Calculations on AlGaP2S8 (space group C2) with MACE-MPA-0+D3(BJ) (machine-learned potential) yield a shear modulus (Hill average) of 18.46 GPa, a Young's modulus (Hill average) of 46.62 GPa, a Poisson's ratio (Hill average) of 0.263, a longitudinal speed of sound in a polycrystal of 4.614 km/s, a transverse speed of sound in a polycrystal of 2.617 km/s and an elastic Debye temperature of 312.4 K.
With PW91, we obtain for B2 CoAl (space group Pm-3m) (at 6 GPa) a volume of 11.3 Å³ per atom.
Measurements on SnGe3Te4 (alloy, R3m) find a bulk modulus of 34 GPa (resonant ultrasound spectroscopy at room temperature). With LDA, we obtain for SnGe3Te4 (space group C2/m) a bulk modulus of 54 GPa.
Calculations on a nanosheet of Hf2Se3S (-0.8% uniaxial strain along a shortest lattice vector) with PET-OMAD-S (machine-learned potential) yield an energy relative to the unstrained cell of 0.470 meV/atom and a uniaxial stress, positive in tension of -0.486 N/m.
Calculations on SbB3N4 (space group Pm) with rev-vdW-DF2 yield a volume of 9.5 Å³ per atom.
Calculations on PdCoSi2 (space group Pmc2_1) with PBE yield a density of 6.917 g/cm³, a mean distance to the nearest neighbour of 2.320 Å, a lattice constant a of 3.259 Å, a lattice constant b of 6.063 Å, a lattice constant c of 5.383 Å and a mean distance from the Co site to its 10 nearest neighbours of 2.522 Å.
Calculations on Ga3AlO6 (space group Cm) with GFN1-xTB (tight binding) yield a volume of 11.1 Å³ per atom.
In the lab, unstrained AlF3 (R-3c) shows a band gap of 11.0 eV (approximate value). Calculations on cubic AlF3 (-2% biaxial strain in the (001) plane) with GW (G₀W₀@PBE) yield a calculated smallest direct gap of 13.55 eV.